First-principles data

Formula & Symmetry & System & Functional & Remark & Result & experimental value \\
\hline
tetragonal BaAg$_{3}$In$_{4}$ & P4/mmm, No. 123 & - & PET-OMAD-S (machine-learned potential) & - & incompressibility 52 GPa & - \\
hexagonal Mn$_{3}$Fe & P6$_{3}$/mmc, No. 194 & (0001) facet, film thickness 11.7 Å & MACE-MPA-0 (machine-learned potential) & - & surface energy σ 2.48 J m-2 & - \\
Sc5Pt4Ga & P4/mmm & neutral Sc-on-Pt antisite (site 2 of 2), 40-atom cell, from the pure elements & GGA-PBEsol & - & E$_{form}$ 2.46 eV & - \\
ZrTe2 & P63mc & sheet, 2 layers & HSE12s & - & DOS within ~0.2 eV of E$_{F}$ 0.168 states/eV per atom & - \\
α-NaAlH$_{4}$ & - & (101) facet, film thickness 13.5 Å & GGA-PBEsol & - & ionization energy 5.41 eV & - \\
monoclinic CsC$_{2}$N$_{5}$ & C2/c, No. 15 & substitutional Al on the C site (2-fold site), site fraction 1/8 & r2SCAN+rVV10 & doubtful: it includes the strain energy of another functional's geometry & substitution energy 2.44 eV & - \\
tetragonal NpAsTe & P4/nmm, No. 129 & (100) facet, film thickness 6.1 Å & GGA-PBEsol & doubtful: the result may have an error that comes from the set-up or the analysis & maximum site-projected spin moment 3.499 μ_B & - \\
orthorhombic LaTaN$_{2}$O & Pmc2$_{1}$, No. 26 & neutral N-site vacancy (5-fold site), 40-atom cell, μ$_{i}$ = μ$_{i}$(pure element) & optB86b-vdW & doubtful: it includes the strain energy of another functional's geometry & E$_{form}$ 3.62 eV & - \\
O3-NiO$_{2}$ & - & atomically thin sheet, 3 ML & DFT-LDA & - & electron affinity χ 7.20 eV & - \\
tetragonal TaNb$_{5}$W$_{2}$ & I4/mmm, No. 139 & (100) facet, film thickness 4.6 Å & HISS & doubtful: it includes the strain energy of another functional's geometry & surface energy σ 2.85 J m-2 & - \\
Ti2TaAl3 & Cmmm & (010) surface, 5.9 Å film & r²SCAN & - & DOS within ~0.2 eV of E$_{F}$ 0.924 states/eV per atom & - \\
orthorhombic MoNi$_{2}$ & Cmcm, No. 63 & (001) facet, film thickness 6.2 Å & MS1 & - & DOS within ~0.2 eV of E$_{F}$ 0.784 states/eV per atom & - \\
monoclinic Zn$_{3}$Mo$_{2}$O$_{9}$ & P2$_{1}$/m, No. 11 & substitutional Bi on the Zn site (site 2 of 3), site fraction 1/6 & HSE & - & substitution energy 2.73 eV & - \\
LuB2C & Pbam & - & r²SCAN & - & cell length a 6.667 Å; lattice parameter b 6.768 Å; cell parameter along the c axis 3.576 Å & a = 6.743 Å (single-crystal and powder X-ray diffraction, on the paper's own axes) \\
monoclinic Ca$_{2}$MnBiO$_{6}$ & C2/m, No. 12 & (010) facet, film thickness 11.1 Å & r²SCAN & not the ground state & surface energy σ 0.85 J m-2 & - \\
Pt2NiSi4 & R-3m & (10-11) surface, 9.7 Å film & mBEEF & doubtful: it includes the strain energy of another functional's geometry & surface energy σ 1.11 J m-2 & - \\
RuRh2Pt & I4/mmm & - & optB86b-vdW & doubtful: it includes the strain energy of another functional's geometry & heat of formation -0.01 eV atom⁻¹ & - \\
tetragonal Hf$_{4}$ZrRh & P4/mmm, No. 123 & substitutional Y on the Hf site (12-fold site), 25% Y-doped & r²SCAN & - & cell length a 3.253 Å; cell parameter along the c axis 12.52 Å; mean distance between the dopant and its 12 nearest neighbours 3.375 Å; volume change per atom 7.096 % & - \\
rhombohedral Ge$_{4}$C & R$\bar{3}$m, No. 166 & (11$\bar{2}$0) facet, film thickness 7.4 Å & r²SCAN & - & calculated VBM–CBM gap 0.00 eV & - \\
rhombohedral Y$_{3}$Se$_{2}$ & R$\bar{3}$c, No. 167 & - & r²SCAN & - & calculated VBM–CBM gap 0.00 eV & - \\
monoclinic Ag$_{5}$Cu$_{3}$ & C2/m, No. 12 & - & MEAM (force field) & - & incompressibility 125 GPa & - \\
FrMnCl3 & P63/mmc & Al substituting for Mn, 1 in 6 & HSE & - & calculated width of the largest electronic gap close to E$_{F}$ 3.314 eV; calculated ε(lowest unoccupied) − ε(highest occupied) 0.397 eV; net spin magnetic moment per cell 24 μ_B; maximum site-projected spin moment 4.489 μ_B & - \\
monoclinic MgHgZnTe$_{3}$ & Cm, No. 8 & substitutional Cu on the Hg site, site fraction 1/6 & r²SCAN & - & substitution energy 0.78 eV & - \\
HfSTe & - & Br substituting for S in a sheet, 25% Br & WC & - & DOS within ~0.4 eV of E$_{F}$ 0.359 states/eV per atom & - \\
orthorhombic Sn$_{2}$MgO$_{3}$ & Pmn2$_{1}$, No. 31 & - & r²SCAN & - & heat of formation -1.69 eV atom⁻¹ & - \\
LaScIn & P4/nmm & (100) surface, 9.4 Å film & MS-PBEl & doubtful: the cells may differ in a second way, such as a distortion that only some of them made, so their differences needn't come from the stated change & DOS within ~0.2 eV of E$_{F}$ 1.376 states/eV per atom & - \\
tetragonal SrCr$_{2}$As$_{2}$ & I4/mmm, No. 139 & neutral Sr-site vacancy, 25-atom cell, μ$_{i}$ = μ$_{i}$(pure element) & GGA-PBEsol & not the ground state & E$_{form}$ 2.81 eV & - \\
trigonal CdZn$_{2}$S$_{2}$Te & P3m1, No. 156 & - & r²SCAN & - & hole effective mass (harmonic mean over directions) 0.285 mₑ & - \\
V & - & thin (111)-oriented layer, ~8 Å thick, outermost V replaced by W & HSE & - & calculated VBM–CBM gap 0.00 eV & - \\
cubic Pd$_{3}$In & Pm$\bar{3}$m, No. 221 & substitutional Cu on the In site, 25% Cu-doped & r2SCAN+D3(BJ)-ATM+SOC & - & DOS within ~0.4 eV of E$_{F}$ 0.794 states/eV per atom & - \\
UGeTe & I4/mmm & Nb substituting for U, 10% Nb & DFT-LDA & - & DOS within ~0.4 eV of E$_{F}$ 1.983 states/eV per atom; spin polarization near the Fermi level 68.39 %; net spin magnetic moment per cell 16.12 μ_B; maximum site-projected spin moment 1.643 μ_B & - \\
tetragonal Fe$_{2}$CoRu$_{5}$Ga$_{8}$ & I4/mmm, No. 139 & - & GGA-PBEsol & - & DOS within ~0.4 eV of E$_{F}$ 0.839 states/eV per atom; spin polarization near the Fermi level -24.31 %; maximum site-projected spin moment 1.227 μ_B; mixing enthalpy with respect to P4/mmm FeCo$_{3}$Ga$_{4}$ and P4/mmm FeRu$_{3}$Ga$_{4}$ 1.899 meV per atom & - \\